Sc2AgC (space group R-3m)
functional: DFT-r2SCAN
volume: 17.1 Å³/atom

Mg2ScWO6 (space group C2/m)
functional: BEEF-vdW
volume: 11.4 Å³/atom

Ac2O3 (space group P-3m1), at 16 GPa
functional: DFT-r2SCAN
volume: 16.2 Å³/atom
experiment: Ac2O3 (P-3m1) at ambient pressure: volume 18.16 Å³/atom (diffraction)

La3YPSbBi2 (space group Pm)
functional: DFT-r2SCAN
volume: 32.8 Å³/atom